| Crystal | Space group | Case | Theory | Remark | Result | experiment |
|---|---|---|---|---|---|---|
| V2Ru3Si | Cmmm | - | r2SCAN | - | modulus of elasticity in shear 126 GPa; Young's modulus of elasticity 326 GPa | - |
| BaIrGa6 | P4/mmm | - | r2SCAN | - | net magnetic moment μ 0.00 Bohr magnetons per atom | - |
| KAu3Cd2 | Cmcm | (100) facet | r2SCAN | - | WF 3.20 eV | - |
| Li2Cd5O5 | C2/m | - | r2SCAN | - | V/N 13.4 Å³ per atom | - |
| Cs2Te5 | Cmcm | - | HSEsol | - | formation energy -0.63 eV atom⁻¹ | - |
| LuMn6Ge6 | P6/mmm | - | r2SCAN | - | maximum local magnetic moment 2.43 Bohr magnetons; saturation magnetization 0.00 T; magnitude of the spin polarisation P at the Fermi energy 0.00 %; energy change from FM to the most stable non-FM ordering -21 meV per magnetic atom | ordered moment = 1.86 μB (for Mn, 300 K, neutron powder diffraction) |
| Hf4N3 | R3m | - | PBEsol | the magnetic order is undecided | net magnetic moment μ 0.09 Bohr magnetons per atom | - |
| Ga2SiSe | I-42d | - | perturbation theory (r²SCAN) | - | AMSET input high-frequency relative permittivity 11.0 | - |
| ZnMnO3 | R-3 | - | HSE06 | - | theoretical Eg 3.39 eV | - |
| Zn4SeS3 | R3m | - | r2SCAN | - | volumetric mass density 4.46 g/cm³; energy relative to the most stable decomposition products 10 meV per atom; atomization energy per atom 3.10 eV atom⁻¹ | - |
| chalcopyrite ZnSiP2 | - | - | r2SCAN | - | phonon thermal conductivity κph in the direction where it is highest, from the Boltzmann equation with r2SCAN at room temperature 27.84 W/(m·K) | - |
| Ba3Ta2O8 | R-3m | gap: HSE06, wavelength: 420, thickness: 500 | an independent-particle absorption spectrum (r²SCAN, shifted to HSE06's gap) | - | theoretical absorption onset relative to the band gap 0.27 eV; refractive index at 420 nm 1.94; Δn(420 nm) 0.021 | - |